Simulation summary

At the PBE+U level, Ba3MgV2O9 (P-3m1) shows a net magnetic moment μ of 0.00 μB/atom. According to vdW-DF-C09, CoFeB2 (Pmc21, no. 26) (-3.6% isotropic strain within the (001) plane) has a N(E) within ~0.2 eV of EF of 0.543 states/eV per atom, a DOS spin polarization near EF of -56.94 % and a largest local magnetic moment (spin contribution) of 1.031 Bohr magnetons. According to PET-MAD-S 1.6 (machine-learned potential), gallium nitride has a volume of 11.4 Å³/atom. When GaN (P63mc) is measured, the volume is 11.52 Å³/atom (diffraction). At the hybrid DFT (HSE06) level, CrNaP2S7 (C2, no. 5) shows a largest local magnetic moment (spin contribution) of 3.003 Bohr magnetons.